Calculated properties

Task: estimate the PET-OMAD-S+D3(BJ) (machine-learned potential) result for MoSeS in No. 12.
Answer: formation enthalpy -0.9 eV per atom

Task: estimate the DFT (LDA) result for ordered Na$_{0.25}$Li$_{0.75}$H in No. 221 (remark: doubtful: it includes the strain energy of another functional's geometry).
Answer: formation enthalpy -0.4 eV per atom

Experiment gives TiO2 (phase not stated) a formation enthalpy of -944.7 kJ/mol, or -3.264 eV/atom (298 K).
Q: What does SCAN give for TiO$_2$ in No. 152 (remark: doubtful: it includes the strain energy of another functional's geometry)?
A: The formation enthalpy is -3.2 eV per atom.

Task: estimate the PBEsol+D3(BJ) result for an ultrathin sheet of SbBr$_3$ in No. 12 (1 layer) (remark: doubtful: it includes the strain energy of another functional's geometry).
Answer: formation enthalpy -0.8 eV per atom

Task: estimate the PET-MAD-S 1.6 (machine-learned potential) result for an ultrathin sheet of ZrSnSeS$_3$.
Answer: formation enthalpy -1.1 eV per atom

Q: What does DFT-PBEsol give for rhombohedral Al₂BiGa₅O₁₂ in R3?
A: The formation enthalpy is -2.1 eV per atom.

Q: What does DFT-PBEsol give for ordered Zr$_{0.75}$Ti$_{0.25}$O$_2$ in No. 121 (remark: doubtful: it includes the strain energy of another functional's geometry)?
A: The formation enthalpy is -3.4 eV per atom.

Task: estimate the AM05 result for Sr$_2$PdPt$_3$ in No. 166 (remark: doubtful: it includes the strain energy of another functional's geometry).
Answer: formation enthalpy -0.7 eV per atom

Q: What does DFT-PBEsol give for CuGaSSe in No. 9?
A: The formation enthalpy is -0.5 eV per atom.

Task: estimate the DFT-PBE result for CrTaC$_2$ in No. 174.
Answer: formation enthalpy 0.1 eV per atom

Task: estimate the DFT-PBEsol result for HfMoN2 in P-6m2.
Answer: formation enthalpy -1.1 eV per atom

Q: What does DFT-PBEsol give for TaNbC in P3m1?
A: The formation enthalpy is -0.6 eV per atom.

Q: What does DFT-PBEsol give for Sc$_3$In$_3$Ga$_2$BAl$_3$N$_{12}$ in No. 143?
A: The formation enthalpy is -0.9 eV per atom.

When MgSb2O6 (P42/mnm) is measured, the formation enthalpy is -1733 kJ/mol, or -1.996 eV per atom (at 298 K, from the Gibbs energy and entropy).
Q: What does SevenNet-l3i5 (machine-learned potential) give for MgSb$_2$O$_6$ in No. 136?
A: The formation enthalpy is -1.8 eV per atom.

Experiment gives Ag2O3 (Fdd2) a formation enthalpy of 33.9 kJ/mol (298 K).
Task: estimate the DFT-PBEsol result for Ag2O3 in Fdd2 (remark: doubtful).
Answer: formation enthalpy -0.1 eV per atom

Task: estimate the DFT-r2SCAN result for Si$_5$CGe$_4$ in No. 119 (remark: doubtful: it includes the strain energy of another functional's geometry).
Answer: formation enthalpy 0.2 eV per atom